Calculated properties

GeSnSSe [R3m]
functional: PBE
volume per atom: 24.5 A^3/atom

Ni8GeSi3 [Imm2]
functional: r2SCAN+rVV10
volume per atom: 10.8 A^3/atom

Co2Au3 [R-3m]
functional: PBE
volume per atom: 15.5 A^3/atom

B2Al3P4As [R3m]
functional: r2SCAN
volume per atom: 17.4 A^3/atom

cubic perovskite HfSrS3
functional: MACE-MPA-0 (machine-learned potential)
volume per atom: 24.5 A^3/atom

ZnTlPt2 [P4/mmm]
functional: PBEsol
volume per atom: 16.3 A^3/atom

Bi2Mg2Ba [P-3m1], biaxially strained by +1.5% in the (0001) plane
functional: r2SCAN+rVV10
volume per atom: 34.6 A^3/atom
expt.: unstrained Bi2Mg2Ba (P-3m1): volume 33.63 Å³/atom (diffraction)

AlCrB3 [Cm], biaxially strained by -3% in the (001) plane
functional: MACE-MPA-0 (machine-learned potential)
volume per atom: 8.6 A^3/atom

GaAlInP3 [P1]
functional: GFN1-xTB (tight binding)
volume per atom: 23.1 A^3/atom

AlB7P8 [P-6m2], under 3 GPa pressure
functional: PET-MAD-S 1.6+D3(BJ) (machine-learned potential)
volume per atom: 15.4 A^3/atom

Ti3HfSi4 [Pm], -4.5% uniaxial deformation along [100]
functional: PET-OMat-S (machine-learned potential)
volume per atom: 15.2 A^3/atom

Sn2GeSiO8 [Cmmm], +0.75% uniaxial strain along [010]
functional: PBEsol
volume per atom: 10.4 A^3/atom

Pb2LuAsO6 [P4/mmm]
functional: MACE-MPA-0 (machine-learned potential)
volume per atom: 13.8 A^3/atom

rock-salt CsBr
functional: r2SCAN
volume per atom: 49.1 A^3/atom

TiBa2SbS6 [P-3m1]
functional: PET-OMAD-S (machine-learned potential)
volume per atom: 23.9 A^3/atom

Ga2In6Te3Se5 [Pm], biaxially strained by +1% in the (001) plane
functional: r2SCAN+D3(BJ)
volume per atom: 31.1 A^3/atom